Within r2SCAN+rVV10, LaAgSb2O5 (No. 127) is found to have a volume of 14.8 Å³ per atom.

Within r2SCAN+rVV10, BiAlSe2F4 (No. 4) is found to have a volume of 17.4 Å³ per atom.

PtHg (P4/mmm) was studied in r²SCAN, where its volume equals 17.6 Å³ per atom. Experiment gives PtHg (P4/mmm) a volume of 16.88 Å³/atom (diffraction).

pyrite-type palladium diarsenide was studied in r²SCAN, where its volume equals 18.3 Å³ per atom. Experiment gives it a volume of 17.81 Å³/atom (diffraction).

Within r²SCAN, KGaTe2 (No. 140) is found to have a volume of 32.6 Å³ per atom.

GeSb4Te6S (No. 164) was studied in rev-vdW-DF2, where its volume equals 30.5 Å³ per atom.

MgZnFe4O8 (R3m) was studied in r2SCAN+U, where its volume equals 10.6 Å³ per atom.

TbInSiO5 (Imma) was studied in r²SCAN, where its volume equals 14.0 Å³ per atom.

Cu4Si3 (No. 166) was studied in r²SCAN, where its volume equals 14.4 Å³ per atom.

Mg3V2O5 (P21/m) was studied in r2SCAN+U, where its volume equals 9.6 Å³ per atom.

Within r²SCAN, Sc6CdGaC2 (No. 225) is found to have a volume of 18.3 Å³ per atom.

Within r2SCAN+U, NiInO3 (P31c) is found to have a volume of 11.0 Å³ per atom.

Sc2Ge (No. 189) was studied in r²SCAN, where its volume equals 20.8 Å³ per atom.

SrMo2O4 (No. 2) was studied in r²SCAN, where its volume equals 12.7 Å³ per atom.

Within r²SCAN, Co2Ni6Cu2H5 (No. 164) is found to have a volume of 7.9 Å³ per atom.

In2Hf2(Se2)(P2Se6)Se4 (No. 12) was studied in r2SCAN+rVV10, where its volume equals 26.0 Å³ per atom.

Hf2B (Pmn21) was studied in r²SCAN, where its volume equals 16.1 Å³ per atom.

Within r2SCAN+rVV10, SbSe3 (No. 5) is found to have a volume of 26.2 Å³ per atom.

Within r2SCAN+rVV10, Zn2O(CN2) (No. 31) is found to have a volume of 11.8 Å³ per atom.

Y9Sb7O24 (No. 160) was studied in r2SCANh, where its volume equals 15.4 Å³ per atom.

VSCl (No. 9) was studied in r2SCAN+rVV10, where its volume equals 19.9 Å³ per atom.

Sr2YbH2Cl2F2 (No. 64) was studied in r²SCAN, where its volume equals 17.6 Å³ per atom.

Within r²SCAN, Ti2RuSi (No. 140) is found to have a volume of 15.2 Å³ per atom.

Within r²SCAN, Nb7Ru5In6Sn9 (No. 25) (no spin) is found to have a volume of 22.7 Å³ per atom.